crystal	symmetry	system	expt.	functional	volume [Å³ per atom]
Na₃AsSe₃	P2₁3, No. 198	biaxial ε_∥ = +2.4%, (001) plane	-	PBEsol	25.1
manganous sulfide (MnS)	R3̄m, No. 166	-	MnS (F-43m): volume = 21.95 Å³/atom (diffraction)	PBE	16.9